DFT results

Formula  Space group  Theory  Bandwidth of each component of the Ce³⁺ emission doublet at 300 K [meV]
LaPO₄  P2₁/c  a calculation of Ce³⁺'s light (r²SCAN+U ΔSCF and a learned potential's force constants)  296
BaGe₄O₉  P321  a calculation of Ce³⁺'s light (PBEsol ΔSCF and a learned potential's force constants)  165